Simulation summary

Within PBE, Ba3Fe3Al2 (No. 194) is found to have a largest atomic spin magnetic moment of 2.270 μB.
Within GW (G0W0 from LDA), NaCl-type sodium bromide ((001) in-plane biaxial strain of +2.4%) is found to have a calculated band gap E_g of 6.4 eV. Experimentally, unstrained NaBr (NaCl structure, Fm-3m) has a band gap of 7.5 eV.
Mg3ZnO4 (Cmmm) (-1% biaxial strain in the (001) plane) was studied in LDA, where its calculated minimum direct band gap equals 3.483 eV.
zirconium monosilicide (No. 225) (in the unit cell of ZrAs) was studied in PET-OMat-S (machine-learned potential), where its modulus of rigidity (Hill average) equals 38.87 GPa, its E_VRH equals 102.8 GPa, its elastic tensor component C11 equals 228.8 GPa, its elastic tensor component C12 equals 29.86 GPa and its elastic tensor component C44 equals 18.19 GPa.
A 2D sheet of gallium telluride was studied in HSE06@PBE, where its calculated minimum direct band gap equals 2.290 eV.
Within PBEsol, ordered Sn0.3Ge0.3Si0.4 (No. 44) ((001) in-plane biaxial strain of +1.5%) is found to have a V/N of 26 Å^3/atom.
Within BLYP, cubic strontium zirconate is found to have a calculated minimum direct band gap of 3.658 eV.
boron nitride (No. 194) ((0001) in-plane biaxial strain of -0.5%) was studied in rVV10, where its effective mass of electrons equals 0.55 mₑ.
ordered Sc0.75In0.25N (No. 65) ((001) in-plane biaxial strain of +1.2%) was studied in PBE, where its hole effective mass (harmonic mean over directions) equals 0.374 mₑ, its energy difference ΔE with respect to the unstrained lattice equals 4.204 meV per atom and its mean in-plane normal stress in the tension-positive convention equals 4.843 GPa.
B1 magnesium oxide was studied in GW (G0W0 from PBE), where its calculated band gap E_g equals 6.9 eV. As measured, it has a band gap of 7.5 eV (cubic).
Within MACE-MPA-0 (machine-learned potential), Al3In (Pm-3m) (+1.5% biaxial strain in the (111) plane) is found to have an energy difference ΔE with respect to the unstrained lattice of 1.412 meV per atom and a mean in-plane normal stress in the tension-positive convention of 0.743 GPa.
Within PBE+U, Ni4SbB3O10 (No. 8) is found to have a V/N of 10 Å^3/atom.
ordered Mg0.5Zn0.5O (No. 51) was studied in HSE06@PBE, where its calculated minimum direct band gap equals 4.028 eV. When Mg0.5Zn0.5O (alloy, P63mc) is measured, the band gap is 4.5 eV (film).
MgSn2GeO4 (No. 8) was studied in rev-vdW-DF2, where its V/N equals 15 Å^3/atom.
Within PET-MAD-S 1.6 (machine-learned potential), AlGaP2 (P3m1) is found to have a V/N of 20 Å^3/atom.
rock salt rubidium fluoride was studied in PBE, where its calculated minimum direct band gap equals 5.555 eV. As measured, it has a band gap of 10.3 eV.
arsenic (No. 221) was studied in PBE+D3(BJ), where its v_L (polycrystal) equals 4.726 km/s, its polycrystalline shear wave velocity equals 2.576 km/s and its Debye characteristic temperature from elastic data equals 317.9 K. As measured, As (R-3m) has a Debye temperature of 275 K.
ScTlS2 (No. 194) was studied in PBEsol, where its low-frequency dielectric constant equals 28.
orthorhombic barium titanate ((001) in-plane biaxial strain of -0.8%) was studied in PBEsol, where its lowest zone-center optical phonon frequency (negative if imaginary) equals 97.09 cm^-1, its average ε_∞ equals 6.045 and its directionally averaged long-wavelength refractive index equals 2.459. As measured, unstrained BaTiO3 (P4mm) has an electronic permittivity of 5.8 (from n squared). As measured, unstrained BaTiO3 (orthorhombic, Amm2) has a refractive index of 2.395 (at 589 nm, least principal value).
FeB-type hafnium monosilicide (No. 62) ((001) in-plane biaxial strain of -1%) was studied in PET-MAD-S 1.6 (machine-learned potential), where its energy difference ΔE with respect to the unstrained lattice equals 3.343 meV per atom and its mean in-plane normal stress in the tension-positive convention equals -3.229 GPa.
Zn3InScO6 (No. 160) (+2% [11-20] uniaxial strain) was studied in PET-OMAD-S (machine-learned potential), where its V/N equals 13 Å^3/atom.
sulfur (No. 12) (under 4.5 GPa pressure) was studied in PET-OMat-S (machine-learned potential), where its V/N equals 17 Å^3/atom. Experimentally, S (Fddd) at ambient pressure has a volume of 25.52 Å³/atom (diffraction).
Sr3YSi8 (No. 155) was studied in SevenNet-0 (machine-learned potential), where its lowest zone-center optical phonon frequency (negative if imaginary) equals 15.22 cm^-1.
ScCu2GaO4 (P-3m1) (on the lattice of ScCu2InO4) was studied in MACE-MPA-0 (machine-learned potential), where its lowest zone-center optical phonon frequency (negative if imaginary) equals 47.72 cm^-1.
ordered W0.25Mo0.75Te2 (No. 25) was studied in rev-vdW-DF2 (remark: doubtful), where its hole effective mass (harmonic mean over directions) equals 1.533 mₑ.
TaVS5 (Pm) was studied in r²SCAN (remark: doubtful: it includes the strain energy of another functional's geometry), where its formation energy per atom equals -0.6 eV per atom.
indium(I) iodide (No. 63) was studied in rev-vdW-DF2 (remark: doubtful), where its hole effective mass (harmonic mean over directions) equals 0.273 mₑ.
KLaZr2O6 (No. 123) was studied in MACE-MPA-0 (machine-learned potential), where its lowest zone-center optical phonon frequency (negative if imaginary) equals -96.00 cm^-1.
NbZrN2 (No. 123) was studied in PBEsol, where its formation energy per atom equals -1.5 eV per atom.
Sn3SeTe2 (No. 12) (+0.8% [010] uniaxial strain) was studied in PBEsol, where its energy difference ΔE with respect to the unstrained lattice equals 0.309 meV per atom and its uniaxial stress σ (positive in tension) equals 0.424 GPa.
LaGd3O4Cl4 (Amm2) was studied in PBE+U, where its calculated E_g sampled on the k-grid (possibly larger than the full-zone gap, set to 0 when less than 0.1 eV) equals 4.44 eV.
MnRu2Al (No. 139) (in the unit cell of MnFe2Al) was studied in LDA, where its total magnetic moment per atom equals 0.0 μ_B/atom.